Simulation summary

PET-MAD-S 1.6 (machine-learned potential) run on HfTiH4 (space group R-3m) (remark: without LO-TO splitting) finished: highest optical phonon frequency at Γ = 1377 cm^-1
PBEsol run on LiGaS2 (space group Pna21) finished: crystal density = 2.956 g/cm^3, mean distance to the closest neighbouring atom = 2.304 Å, lattice parameter a = 6.501 Å, b = 7.839 Å, length of lattice vector c = 6.207 Å, average distance from S to its 4 nearest neighbors = 2.345 Å; vs measured: density = 2.94 g/cm³ (calculated X-ray density), a = 6.519, b = 7.872, c = 6.238 Å (diffraction, on the paper's own axes)